Computed values

crystal; space group; case; expt.; theory; volume [Å³/atom]
Ti3O5; C2/m, #12; -1% biaxial strain in the (100) plane; unstrained Ti3O5 (C2/m): volume = 10.93 Å³/atom (diffraction); PET-OMat-S (machine-learned potential); 11.0